Simulation summary

Compound; Space group; Case; observed; Method; Remark; Calculated smallest direct gap [eV]
MoSSe; #164; -; -; GW (G₀W₀@LDA); doubtful; 3.648
Zn2P2O7; #12; with the lattice vectors of Zn2As2O7; -; vdW-DF2; -; 2.750
AlIn3P3Sb; #25; with the lattice vectors of In3AlAs3Sb; -; vdW-DF-cx; doubtful: the gap is so narrow that the bands may be crossed or inverted; 0.045
wurtzite LiCl; -; under uniaxial strain of +1.6% in the [0001] direction; unstrained LiCl (NaCl structure, Fm-3m): band gap = 9.4 eV; GW (G₀W₀@LDA); -; 8.840
cubic CaZrO3; Pm-3m; on the lattice of SrZrO3; -; PBE0@PBE; -; 6.332
SbScSe2Te; #160; -; -; r2SCAN0; -; 1.339
BiNaO2; #194; -; -; PBEsol; -; 1.728
α-cristobalite SiO2; #92; +1.5% (001) biaxial strain; unstrained SiO2 (P42/mnm): optical gap = 8.75 eV (single crystal, 290 K, optical absorption threshold); HSE03; -; 7.016
rutile HfO2; -; -; HfO2 (monoclinic, P21/c): smallest direct gap = 5.61 eV (powder, 300 K, diffuse reflectance); PBE; -; 3.982
Ga2Al3SbAs4; I-4m2; -; -; LDA; -; 0.837
tetragonal NaNbO3; P4/mbm; -; NaNbO3 (Pbcm): smallest direct gap = 4.45 eV (295 K, spectroscopic ellipsometry); LDA; -; 1.863
Be2MgH6; #21; -; -; HSE06@PBE; -; 6.631
Bi4SnTe7; #164; +1.5% (0001) biaxial strain; -; LDA; -; 0.152
AlInMgO4; #160; at p = 2 GPa; -; PBE; -; 2.996
AlGa3Zn2O8; #166; -; -; PBEsol+U; -; 3.080
MgS2; #166; [0001], [1-100] shear strain component = +3%; -; GW (G₀W₀@PBE); -; 2.471
GaSc3Cu4O8; #164; with the lattice vectors of Cu4In3GaO8; -; PBE+U; -; 1.555
AlGa5N2P4; #8; under uniaxial strain of -3% in the [010] direction; -; HSE06@PBE; -; 0.893
ordered MgS0.6Te0.4; #119; -; -; PBE; -; 2.011
SnCsF3; #221; -; -; PBE+SOC; -; 0.836
MoZrNa2O6; #146; -; -; PBE0@PBE; -; 4.524
Zn2SnSiO6; R3; on the lattice of Zn2SnGeO6; -; PBE; -; 1.585
InCuBr4; #12; -; -; PBE+D3(BJ); -; 0.429
RbF; #225; under uniaxial strain of -1% in the [110] direction; unstrained RbF (Fm-3m): band gap = 10.4 eV; HSE06; -; 8.315